Benchmark for GdZrSb (I4/mmm)

### Lattice constant c
| source | value | notes |
|---|---|---|
| DFT (PBEsol) | 16.63 Å | calculated |
| lab | 16.455 Å | powder X-ray diffraction |

### Lattice constant a
| source | value | notes |
|---|---|---|
| DFT (PBEsol) | 4.236 Å | calculated |
| lab | 4.261 Å | powder X-ray diffraction |